Calculated properties

According to HSE06, with r2SCAN's spin-orbit correction, ordered GaSb0.25As0.75 [P-43m] has a computed band gap E_g in the photovoltaic cell of 0.69 eV. Measurements on GaSb0.25As0.75 (alloy, F-43m) find a band gap of 1.08 eV (film, 300 K, photoemission).

According to HSE06, with r2SCAN's spin-orbit correction, CsY3Cu2Te6 [C2/m] has a computed band gap E_g in the photovoltaic cell of 0.99 eV.

According to HSE06, with r2SCAN's spin-orbit correction, SbAsSe3 [P21/c] (light: 638, lifetime: 1, gap: HSE06, bands: semilocal) has a computed band gap E_g in the photovoltaic cell of 1.67 eV.

According to HSE06, with r2SCAN's spin-orbit correction, Be2SnSiP4 [I-4] has a computed band gap E_g in the photovoltaic cell of 1.61 eV.

At the HSE06, with r2SCAN's spin-orbit correction level, Ra3Bi2O6 [I4/mmm] shows a computed band gap E_g in the photovoltaic cell of 1.20 eV.

At the HSE06, with r2SCAN's spin-orbit correction level, ZnSb2O5 [Pbca] shows a computed band gap E_g in the photovoltaic cell of 2.54 eV.

At the HSE06, with r2SCAN's spin-orbit correction level, Ga2AlTe3 [C2/m] shows a computed band gap E_g in the photovoltaic cell of 1.86 eV.

At the HSE06, with r2SCAN's spin-orbit correction level, AgZn2GaS4 [I-42m] shows a computed band gap E_g in the photovoltaic cell of 2.77 eV.

At the HSE06, with r2SCAN's spin-orbit correction level, BaCdPF [P4/nmm] shows a computed band gap E_g in the photovoltaic cell of 1.85 eV.

According to HSE06, without spin-orbit coupling, Si2BP [I-42d] has a computed band gap E_g in the photovoltaic cell of 0.94 eV.

At the HSE06, with r2SCAN's spin-orbit correction level, MgSiAsP [I212121] shows a computed band gap E_g in the photovoltaic cell of 1.83 eV.

At the HSE06, without spin-orbit coupling level, perovskite LaErO3 (remark: 4f levels left out) shows a computed band gap E_g in the photovoltaic cell of 6.41 eV.

According to HSE06, with r2SCAN's spin-orbit correction, orthorhombic YF3 [Pnma] has a computed band gap E_g in the photovoltaic cell of 10.26 eV.

At the HSE06, with r2SCAN's spin-orbit correction level, ordered MoSe0.5S1.5 [P3m1] shows a computed band gap E_g in the photovoltaic cell of 1.16 eV. In experiments on MoSe0.5S1.5 (alloy, P63/mmc), the optical gap is 1.79 eV (1 layer, photoluminescence).

According to HSE06, with r2SCAN's spin-orbit correction, half-Heusler ZrIrAs [F-43m] has a computed band gap E_g in the photovoltaic cell of 0.87 eV.

According to HSE06, with r2SCAN's spin-orbit correction and a shift set by hand, SbAs3Te6 [Cm] (light: sun, lifetime: 1, gap: HSE06, bands: semilocal, shift: 0.19) (remark: with an input set by hand) has a computed band gap E_g in the photovoltaic cell of 0.75 eV.

According to HSE06, without spin-orbit coupling, beta-lithium beryllium silicate has a computed band gap E_g in the photovoltaic cell of 8.11 eV.

According to HSE06, with r2SCAN's spin-orbit correction, palladium diarsenide [C2/c] has a computed band gap E_g in the photovoltaic cell of 0.82 eV.

At the HSE06, with r2SCAN's spin-orbit correction level, CdAlSbS [Pca21] (light: sun, lifetime: 1, gap: HSE06, bands: semilocal) shows a computed band gap E_g in the photovoltaic cell of 1.82 eV.

At the HSE06, without spin-orbit coupling level, monoclinic nickel diphosphide shows a computed band gap E_g in the photovoltaic cell of 1.08 eV. Measurements on it find a band gap of 0.5 eV (monoclinic, polycrystal, thermal gap extrapolated to 0 K, resistivity vs temperature).

At the HSE06, with r2SCAN's spin-orbit correction level, Cd2ZnS3 [Imm2] shows a computed band gap E_g in the photovoltaic cell of 2.36 eV.

At the HSE06, without spin-orbit coupling level, LiSi2N3 [Cmc21] shows a computed band gap E_g in the photovoltaic cell of 6.50 eV. As measured, it has an optical gap of 6.4 eV (the energy of exciton creation, at an unstated temperature, by diffuse reflectance).

According to HSE06, without spin-orbit coupling, orthorhombic perovskite HoGaO3 (remark: 4f levels left out) has a computed band gap E_g in the photovoltaic cell of 5.81 eV.

According to HSE06, with r2SCAN's spin-orbit correction, LiMoS2 [P-1] has a computed band gap E_g in the photovoltaic cell of 1.60 eV.

At the HSE06, with r2SCAN's spin-orbit correction level, 2H-molybdenum(IV) selenide [P63/mmc] shows a computed band gap E_g in the photovoltaic cell of 1.47 eV. In the lab, it shows a band gap of 1.1 eV (2H, indirect).

At the HSE06, with r2SCAN's spin-orbit correction level, Sc2Se2S [Fddd] (light: lamp, lifetime: 1, gap: HSE06, bands: semilocal) shows a computed band gap E_g in the photovoltaic cell of 1.37 eV.

At the HSE06, without spin-orbit coupling level, LiPN2 [I-42d] shows a computed band gap E_g in the photovoltaic cell of 5.14 eV.

At the HSE06, with r2SCAN's spin-orbit correction and a shift set by hand level, KCu2NbS4 [Ama2] (light: 520, lifetime: 1, gap: HSE06, bands: semilocal, shift: -0.53) (remark: with an input set by hand) shows a computed band gap E_g in the photovoltaic cell of 2.15 eV.

According to HSE06, with r2SCAN's spin-orbit correction, AgCd2AlS4 [Pmn21] (light: 638, lifetime: 1, gap: HSE06, bands: semilocal) has a computed band gap E_g in the photovoltaic cell of 2.64 eV.

According to HSE06, with r2SCAN's spin-orbit correction, aluminium antimonide has a computed band gap E_g in the photovoltaic cell of 1.56 eV. Measurements on it find a band gap of 1.65 eV (300 K).

At the HSE06, with r2SCAN's spin-orbit correction level, KSn3As3 [Pnma] shows a computed band gap E_g in the photovoltaic cell of 0.86 eV.

At the HSE06, with r2SCAN's spin-orbit correction and a shift set by hand level, RuSi4P4 [P1] (light: lamp, lifetime: 1, gap: HSE06, bands: semilocal, shift: -0.32) (remark: with an input set by hand) shows a computed band gap E_g in the photovoltaic cell of 1.89 eV. In the lab, it shows an optical gap of 1.9 eV (at an unstated temperature, by diffuse reflectance).